Simulation summary

DD-PBE0 run on monoclinic GaAlS2Se (Cm, monoclinic), +2.4% strain along [010], no Poisson relaxation finished: theoretical direct band gap = 3.170 eV
DFT (r2SCAN) run on tetragonal AgAlSe2 (silver aluminum diselenide) (P-4m2, tetragonal), ε_biax = +1.2% in the (001) plane finished: strain energy = 1.414 meV per atom, half-trace of the in-plane stress tensor (compression negative) = 0.779 GPa
DFT-PBEsol run on RbYS2 (R-3m) finished: V/N = 26.4 Å^3/atom; vs experimental value: volume = 26.95 Å³/atom (302 K, diffraction)
DFT-PBEsol run on Mn2AlSi2 (P-3m1) (remark: not the ground state) finished: single-crystal elastic constant C13 = 35.58 GPa, single-crystal elastic constant C33 = 436.1 GPa, single-crystal elastic constant C44 = 18.56 GPa, largest atomic spin magnetic moment = 1.740 μB, νH = 0.325, polycrystalline P-wave velocity = 6.138 km s⁻¹
rev-vdW-DF2 run on cubic HfSi7 (Fm-3m, cubic) finished: formation energy per atom = 0.28 eV per atom
DFT (r2SCAN) run on trigonal Y2S2Te (P-3m1, trigonal) (remark: without LO-TO splitting) finished: ω_max(Γ) = 288 cm⁻¹
DFT (r2SCAN) run on monoclinic CsHS (cesium hydrogen sulfide) (P21/m, monoclinic), ε_biax = +1% in the (010) plane finished: a = 4.928 Å, lattice parameter b = 5.347 Å, c lattice constant = 7.338 Å, ρ_calc = 2.917 g/cc, average nearest-neighbor distance ⟨dNN⟩ = 1.976 Å, minimum distance from S to its nearest neighbors = 1.344 Å
optB88-vdW run on orthorhombic LiInSSe (I212121, orthorhombic) finished: hole eff. mass (directional harmonic avg.) = 0.494 m₀